First-principles data

baddeleyite-type hafnium(IV) oxide (start: r²SCAN) was studied in G0W0@r2SCAN, where its least direct gap by G0W0 from r2SCAN equals 6.28 eV and its excess of the least direct gap over the band gap by G0W0 from r2SCAN equals 0.08 eV. In the lab, it shows a smallest direct gap of 5.61 eV (monoclinic, powder, 300 K, diffuse reflectance).